ThCr2Si2-type NpCo2Si2 by r2SCAN meta-GGA => volume per atom 14.7 A^3/atom
Li2SrTa2O7 [Cmcm] by r2SCAN meta-GGA => volume per atom 11.8 A^3/atom [experimental value: Li2SrTa2O7 (I4/mmm): volume = 11.83 Å³/atom (diffraction)]
α-manganese tetrafluoride by r2SCAN+U => volume per atom 12.1 A^3/atom
Rb3Sb7 [R-3, No. 148] by r2SCAN+rVV10 => volume per atom 45.5 A^3/atom
Nb2Mo3O14 [Cm, No. 8] by r2SCAN meta-GGA => volume per atom 14.1 A^3/atom
Ta4NbSi2B [Cc] by GGA-PBE => volume per atom 15.1 A^3/atom
LiYbSi2O6 [C2/c] by r2SCAN meta-GGA => volume per atom 11.8 A^3/atom
AuF5 [C2/c] by r2SCAN+rVV10 => volume per atom 12.6 A^3/atom [experimental value: AuF5 (Pnma): volume = 14.22 Å³/atom (diffraction)]
Na3GdMn2O6 [P-1, No. 2] by GGA-PBEsol => volume per atom 12.0 A^3/atom
CsRbS [P6_3/mmc, No. 194] by r2SCAN meta-GGA => volume per atom 35.7 A^3/atom
HoOF (holmium oxyfluoride) [R-3m, No. 166] by r2SCAN+rVV10 => volume per atom 12.6 A^3/atom
CsCl-type lead telluride by r2SCAN+rVV10 => volume per atom 31.1 A^3/atom [experimental value: PbTe (Fm-3m): volume = 33.90 Å³/atom (diffraction)]
AlWReO8 [P3m1, No. 156] by r2SCAN+rVV10 => volume per atom 14.2 A^3/atom
HfZrI6 [Pmn2_1, No. 31] by r2SCAN+rVV10 => volume per atom 38.0 A^3/atom
BiCuP2Se6 [P-31c, No. 163] by r2SCAN+D4 => volume per atom 24.8 A^3/atom [experimental value: volume = 24.57 Å³/atom (293 K, diffraction)]
La3SmAl2 [Fmm2, No. 42] by r2SCAN meta-GGA => volume per atom 29.4 A^3/atom